Simulation summary

We ran r²SCAN on low-pressure magnesium boron nitride and found that its volume per atom is 12.4 Å³/atom. In the lab, it shows a volume of 12.46 Å³/atom (diffraction). When AsSeBr [P3m1, No. 156] is calculated with PET-OMat-S+D3(BJ) (machine-learned potential), the stiffness matrix element C44 is 2.49 GPa and the polycrystalline Poisson's ratio ν (Hill average) is 0.261. When Mg$_{2}$CdZnO$_{4}$ [I$\bar{4}$2m, No. 121] is calculated with HSE, the theoretical E$_{gap}$ is 3.00 eV. When TaIrPtZn [I$\bar{4}$m2, No. 119] is calculated with r²SCAN, the volume per atom is 15.0 Å³/atom. When sodium lutetium sulfide (NaLuS$_{2}$) [R$\bar{3}$m, No. 166] (+3% biaxial strain in the (0001) plane) is calculated with DD-RSH-CAM, the theoretical direct band gap is 5.061 eV. When AuSeBr [P-1] is calculated with r2SCAN+D3(BJ), the frequency of the highest optical mode at Γ in the computed cell is 256.6 cm^-1. We ran SCAN on Na$_{2}$BaSiSe$_{4}$ [I$\bar{4}$2m, No. 121] and found that its volume per atom is 27.9 Å³/atom. When molybdenum monoarsenide (MoAs) [P$\bar{6}$m2, No. 187] is calculated with WC, the density of states within about 0.4 eV of the Fermi energy is 0.484 states/eV per atom. We ran r²SCAN on Co$_{3}$NiSi$_{8}$ [Pm$\bar{3}$m, No. 221] (+4.5% biaxial strain in the (110) plane, other dimensions held) and found that its density of states within about 0.4 eV of the Fermi energy is 0.312 states/eV per atom, its E(ε) − E(0) is 62.40 meV atom⁻¹ and its mean in-plane stress σ$_{∥}$ (positive = tensile) is 15.78 GPa. We ran PET-MAD-S 1.6 (machine-learned potential) on ScTi$_{5}$ [P$\bar{6}$2m, No. 189] and found that its volume per atom is 18.6 Å³/atom. We ran DFT-LDA on CaSnSe2 [P4/mmm] and found that its volume per atom is 25.1 Å³/atom. When Zn4Se2STe [Cm] is calculated with r²SCAN, the volume per atom is 23.3 Å³/atom. We ran rev-vdW-DF2 on A15 V3Si [Pm-3n] (+1.6% uniaxial strain along [111]) and found that its density of states within about 0.2 eV of the Fermi energy is 1.537 states/eV per atom, its E(ε) − E(0) is 1.018 meV atom⁻¹ and its uniaxial normal stress (compression negative) is 2.376 GPa. We ran GGA-PBEsol on PbZn$_{3}$SeTe$_{3}$ [Pmm2, No. 25] (on the lattice of PbCd3SeTe3) and found that its wavenumber of the lowest-lying optical phonon at the Brillouin zone centre (negative if imaginary) is 37.03 cm^-1, its average high-frequency dielectric constant is 9.354 and its orientationally averaged refractive index in the long-wavelength limit is 3.058. When Y2Ir2Li [Immm] is calculated with HSE, the density of states within about 0.2 eV of the Fermi energy is 0.314 states/eV per atom. We ran GGA-PBEsol on Ag$_{3}$Al$_{5}$ [Amm2, No. 38] and found that its volume per atom is 16.3 Å³/atom. We ran OFR2 on ZrVGe [P4/nmm] and found that its E$_{form}$ is -0.72 eV per atom. When NbNi5 [F-43m] (at 2 GPa) is calculated with r²SCAN, the volume per atom is 11.5 Å³/atom. When AgAuZnCl$_{4}$ [I$\bar{4}$, No. 82] is calculated with GGA-PBEsol, the crystallographic density D$_{x}$ is 4.631 g/cm³, the mean nearest-neighbour distance is 2.344 Å, the cell parameter a is 5.969 Å, the lattice constant c is 10.31 Å, the mean Ag–neighbor distance (4 nearest neighbors) is 2.543 Å and the mean Au–neighbor distance (4 nearest neighbors) is 2.532 Å. We ran GGA-PBEsol on barium zirconate (BaZrO$_{3}$) [I4/mcm, No. 140] and found that its volume per atom is 14.6 Å³/atom. When BaZrO3 (Pm-3m) is measured, the volume is 14.73 Å³/atom (diffraction). When CaPdH$_{6}$ [R$\bar{3}$m, No. 166] is calculated with RPA@r2SCAN, the E$_{form}$ is -0.16 eV per atom. We ran DSH+SOC on Ba6HfO8 [Fm-3m] and found that its theoretical E$_{gap}$ is 5.16 eV. When SnSi7 [P-4m2] (+1.2% biaxial strain in the (001) plane) is calculated with r²SCAN, the E(ε) − E(0) is 3.113 meV atom⁻¹ and the mean in-plane stress σ$_{∥}$ (positive = tensile) is 1.887 GPa. We ran r²SCAN on Y$_{4}$Si$_{2}$N [I4/mmm, No. 139] and found that its crystallographic density D$_{x}$ is 4.464 g/cm³, its mean nearest-neighbour distance is 2.554 Å, its cell parameter a is 4.561 Å, its lattice constant c is 15.22 Å and its average Si-site bond length (9 nearest neighbors) is 3.152 Å. When AgInGa$_{4}$S$_{4}$Se$_{4}$ [P$\bar{4}$2m, No. 111] (+2.25% shear strain between [110] and [001]) is calculated with r2SCAN+D4, the E(ε) − E(0) is 0.698 meV atom⁻¹ and the τ is 0.420 GPa. When CdSnSiO$_{5}$ [C2/c, No. 15] (-2.4% uniaxial strain along [001]) is calculated with AK13, the average high-frequency dielectric constant is 3.233 and the orientationally averaged refractive index in the long-wavelength limit is 1.798. When In4As3N [Pm-3m] is calculated with DFT-LDA, the density of states within about 0.4 eV of the Fermi energy is 0.518 states/eV per atom. We ran GGA-PBEsol on LaYRhGe [Amm2, No. 38] and found that its wavenumber of the lowest-lying optical phonon at the Brillouin zone centre (negative if imaginary) is 34.23 cm^-1, its e-ph coupling constant is 1.021 and its electronic mean free path at T = 300 K is 1.879 nm. When InGeGaTe$_{3}$ [I4mm, No. 107] is calculated with SCAN+rVV10 (remark: doubtful: the average over energy may be far from the value at the Fermi level itself, and can even change the other way), the density of states within about 0.2 eV of the Fermi energy is 0.330 states/eV per atom. When Pb$_{3}$HgTe$_{4}$ [R3m, No. 160] is calculated with GGA-PBEsol, the E$_{form}$ is -0.12 eV per atom. We ran optB88-vdW on ZrAuIn [P6$_{3}$mc, No. 186] and found that its density of states within about 0.2 eV of the Fermi energy is 0.302 states/eV per atom. We ran HSE on NaInS$_{2}$ [I$\bar{4}$2d, No. 122] and found that its theoretical E$_{gap}$ is 3.09 eV. Experimentally, NaInS2 (R-3m) has a band gap of 2.3 eV.